Task: estimate the DFT-HSE06 result for chalcopyrite AgAlS2 (-1.2% isotropic strain within the (110) plane).
Answer: average volume per atom 21.1 Å³/atom
Measurements on unstrained AgAlS2 (I-42d) find a volume of 20.80 Å³/atom (diffraction).

Task: estimate the SG4 result for WZ AlAs (-1.2% [0001] uniaxial strain).
Answer: average volume per atom 22.6 Å³/atom
Experiment gives unstrained AlAs (F-43m) a volume of 22.67 Å³/atom (diffraction).

Task: estimate the DFT-PBEsol result for hexagonal BaPtO3 [P63mc].
Answer: average volume per atom 15.4 Å³/atom

Task: estimate the DFT-r2SCAN result for rhombohedral ordered Si0.5Ge0.25Sn0.25 [R3m] (pressure: 4 GPa).
Answer: average volume per atom 22.9 Å³/atom

Q: What does r²SCAN+rVV10 give for hexagonal MoTe2 [P-6m2] (+1% isotropic strain within the (0001) plane)?
A: The average volume per atom is 28.8 Å³/atom.
As measured, unstrained MoTe2 (P63/mmc) has a volume of 24.96 Å³/atom (diffraction).

Q: What does DFT (LDA) give for α-Bi (+1.6% isotropic strain within the (11-20) plane)?
A: The average volume per atom is 34.5 Å³/atom.
Experimentally, unstrained Bi (R-3m) has a volume of 35.39 Å³/atom (diffraction).

Task: estimate the DFT (LDA) result for monoclinic HgZn3SeTe2S [Pm].
Answer: average volume per atom 24.9 Å³/atom

Task: estimate the MS0 result for trigonal W3NbC2Si2 [P3m1].
Answer: average volume per atom 13.0 Å³/atom

Task: estimate the HSE12s result for monoclinic InSbO4 [P21/c].
Answer: average volume per atom 11.9 Å³/atom

Q: What does DFT-PBEsol give for cubic ordered CdTe0.75S0.25 [P-43m]?
A: The average volume per atom is 31.6 Å³/atom.

Task: estimate the DFT-HSE06 result for orthorhombic Ta3Co3Rh2 [Amm2].
Answer: average volume per atom 13.8 Å³/atom

Task: estimate the PET-OMat-S (machine-learned potential) result for orthorhombic Pt2CuGa [Fmmm].
Answer: average volume per atom 14.3 Å³/atom

Task: estimate the WC result for A15 Nb3Ge [Pm-3n].
Answer: average volume per atom 16.7 Å³/atom
Experimentally, it has a volume of 17.25 Å³/atom (diffraction).

Q: What does MACE-MPA-0 (machine-learned potential) give for tetragonal Nb2Ru [P4/mmm]?
A: The average volume per atom is 16.8 Å³/atom.

Q: What does DFT-HSE06 give for tetragonal BaSr2Ga [P4/mmm]?
A: The average volume per atom is 44.5 Å³/atom.

Q: What does DFT (LDA) give for monoclinic YGa2AlN4 [Pm]?
A: The average volume per atom is 12.4 Å³/atom.

Task: estimate the DFT-PBEsol result for BaLu2O4 [Cmcm].
Answer: average volume per atom 14.7 Å³/atom

Q: What does DFT-HSE06 give for chalcopyrite Ga0.5Al0.5N (-2.25% isotropic strain within the (001) plane)?
A: The average volume per atom is 10.6 Å³/atom.

Q: What does revTPSS give for tetragonal ScRhCuSi2 [I-4m2]?
A: The average volume per atom is 14.7 Å³/atom.

Q: What does HSEsol give for orthorhombic SrCaFe4Ge4 [Cmmm]?
A: The average volume per atom is 18.1 Å³/atom.

Task: estimate the DFT-PBEsol result for cubic AgTl2AlF6 [Fm-3m].
Answer: average volume per atom 15.2 Å³/atom

Q: What does OFR2 give for tetragonal Ag2RaSiS4 [I-42m]?
A: The average volume per atom is 23.1 Å³/atom.

Task: estimate the DFT-PBEsol result for CdSn2ZnTe4 [C2/m].
Answer: average volume per atom 27.7 Å³/atom

Task: estimate the PET-OMat-S (machine-learned potential) result for orthorhombic WRuCoNi [Pmmm].
Answer: average volume per atom 12.7 Å³/atom